Calculated properties

## Ag<sub>3</sub>WO<sub>3</sub>F<sub>3</sub> in #146
Hartree-Fock results
remark: doubtful: it relaxed to a cell whose proportions differ from the given one's by over 8%
lowest zone-center optical phonon frequency (negative if imaginary): 37.90 cm-1

## Ba3HfSn2O9 in P-3m1
LDA results
remark: doubtful: it includes the strain energy of another functional's geometry
formation energy per atom: -2.97 eV atom⁻¹

## Ag<sub>2</sub>NbAsO<sub>6</sub> in #2
r2SCAN results
volume: 14.4 Å³ per atom

## Hf<sub>5</sub>Ga<sub>2</sub>C<sub>3</sub> in #166
r2SCAN results
formation energy per atom: -0.94 eV atom⁻¹

## TaWNiCu in #47
HSE06 results
theoretical electronic band gap: 0.00 eV

## NaLiSeO<sub>4</sub> in #82
r2SCAN results
formation energy per atom: -1.53 eV atom⁻¹

## Y<sub>2</sub>SiTe in #141
LDA results
N(E) within ~0.2 eV of E<sub>F</sub>: 0.211 states/eV per atom

## AlGa<sub>3</sub>N<sub>2</sub>As<sub>2</sub> in #156
MACE-MPA-0 (machine-learned potential) results
lowest zone-center optical phonon frequency (negative if imaginary): 54.23 cm-1

## RuN<sub>2</sub> in #58, +4.5% uniaxial strain along [001]
LDA results
volume: 8.8 Å³ per atom

## Si<sub>2</sub>GeSn in #42, +1.5% uniaxial strain along [001]
r2SCAN results
unit cell dimension a: 4.040 Å
cell parameter along the b axis: 9.649 Å
unit-cell edge length c: 10.49 Å
D<sub>calc</sub>: 4.020 g/cm3
average nearest-neighbor distance: 2.452 Å
shortest Ge–neighbor distance in the first coordination shell: 2.432 Å

## wurtzite MgTe in P63mc, +3% biaxial strain in the (0001) plane, other dimensions held
B1WC results
theoretical direct band gap: 2.995 eV
E<sub>strain</sub>: 15.18 meV atom⁻¹
average in-plane stress (σ<sub>xx</sub> + σ<sub>yy</sub>)/2 (tensile > 0): 2.327 GPa
measured: unstrained MgTe (β, wurtzite, P63mc): band gap 3.49 eV (direct)

## GeS<sub>2</sub> in #122, +2.4% uniaxial strain along [110]
HSE06 results
volume: 24.8 Å³ per atom
measured: unstrained GeS2 (I-42d): volume 22.88 Å³/atom (diffraction)